rocksalt barium telluride, (100) surface / r²SCAN / ionization energy: 4.51 eV [lab value: BaTe (cubic, Fm-3m): ionisation energy 4.8 eV (298 K, photoelectric threshold)]
Cs2PaUO6 (space group Fm-3m) / r²SCAN / bulk modulus K: 142 GPa
Cu<sub>5</sub>Be<sub>5</sub>Zn<sub>2</sub> (space group P4mm) / r²SCAN / hyperbolic window width ΔE: 0.00 eV / CIE 1976 a,b chroma: 29 / CIE L*: 85 / a*: 19 / color coordinate b*: 22 / lowest of the three principal plasma energies: 8.12 eV
SrWON<sub>2</sub> (space group Pna2<sub>1</sub>), (011) surface / r²SCAN (remark: may be polar) / surface energy σ: 2.77 J/m²
ZrNb13N (space group P4/mmm), spin-orbit: if heavy / r2SCAN with the coupling to phonons / Sommerfeld constant from r2SCAN with any spin-orbit coupling correction included: 109.39 mJ/(mol K²)
PON (space group I41/a) / r²SCAN / bulk modulus K: 12 GPa [lab value: PON (alloy, I-42d): bulk modulus 71 GPa (X-ray diffraction in a diamond anvil cell to 48 GPa)]
MgHfH<sub>4</sub> (space group R3m) / r²SCAN / ΔE<sub>f</sub>: -0.41 eV per atom
Al<sub>2</sub>O<sub>3</sub> (alumina) (space group Cm) / r²SCAN / crystallographic density D<sub>x</sub>: 3.38 g/cm^3 / decomposition energy ΔE<sub>d</sub> (compound minus competing phases): 39 meV atom⁻¹ / atomisation energy per atom: 6.41 eV per atom [lab value: Al2O3 (R-3c): density 3.9 g/cm³ (Dupont fibre); Al2O3 (phase not stated): cohesive energy 3076 kJ/mol (298 K, standard enthalpy of atomisation)]